Crystal, Space group, Case, Theory, Remark, Volume [A^3/atom], measured
hafnium silicate, F-43m, -, GGA-PBEsol, -, 23.0, HfSiO4 (I41/amd): volume = 10.73 Å³/atom (diffraction)
wurtzite lithium bromide, -, -1.5% [1-100] uniaxial strain, PET-MAD-S 1.6 (machine-learned potential), -, 24.8, unstrained LiBr (Fm-3m): volume = 20.81 Å³/atom (diffraction)
CsLaNi4As4, C2/m, -, DFT-LDA, -, 18.4, -
Co, Fd-3m, -, PET-OMat-S (machine-learned potential), -, 11.4, "Co (Fm-3m): volume = 11.13 Å³/atom (291 K, diffraction)"
zinc tin nitride, P-6m2, -, PET-OMAD-S (machine-learned potential), -, 12.8, -
cubic barium titanate, -, (001) in-plane biaxial strain of -2.4%, DFT-LDA, -, 11.9, unstrained BaTiO3 (Pm-3m): volume = 12.86 Å³/atom (diffraction)
PdNiSi2, P21/m, (001) in-plane biaxial strain of +1.5%, GGA-PBEsol, -, 13.5, -
NiFe, Pm-3m, at 7.5 GPa, LAK, -, 11.6, NiFe (P4/mmm) at ambient pressure: volume = 11.49 Å³/atom (diffraction)
NaLiTa2O6, R3, +0.75% [0001] uniaxial strain, GGA-PBE, -, 11.7, -
LaRu2Ge2, I4/mmm, -, r²SCAN, -, 18.8, -
1T-vanadium ditelluride, -, +3% [0001] uniaxial strain, PBE+D3(BJ), -, 23.7, unstrained VTe2 (C2/m): volume = 24.47 Å³/atom (diffraction)
Hf2TiWO8, Pmmm, +2.4% [100] uniaxial strain, MACE-MPA-0 (machine-learned potential), -, 12.3, -
LiVF3, P63/mmc, -, GGA-PBEsol, not the ground state, 16.2, -
L10 CoNi, P4/mmm, -, SevenNet-0 (machine-learned potential), -, 10.8, -
La2NiSnO6, P21/c, +1% biaxial strain in the (001) plane, MACE-MPA-0 (machine-learned potential), -, 13.4, -
Cd2Zn3S4Se, R3m, (0001) in-plane biaxial strain of -3.6%, PET-OMat-S (machine-learned potential), -, 22.0, -
orthorhombic LaInO3, Pnma, -, GGA-PBEsol, -, 13.9, "volume = 13.97 Å³/atom (295 K, diffraction)"
Sn2Ge2SeTe3, Cm, -3% [001] uniaxial strain, revPBE, -, 30.8, -
PtCo2Si3, P4/mmm, -, PET-OMat-S (machine-learned potential), -, 12.0, -
HfZr2VO8, P3m1, -, rev-vdW-DF2, -, 13.4, -
příbramite (copper antimony diselenide), -, -, GGA-PBE, -, 24.6, -
LiBi6Se8, R-3, -, vdW-DF-cx, -, 27.8, -
Ta2Nb3N5, C2/m, at a pressure of 8 GPa, AM05, -, 10.3, -
hafnium diselenide, P42/nmc, -, CHGNet 0.3.0+D3(BJ) (machine-learned potential), -, 22.6, -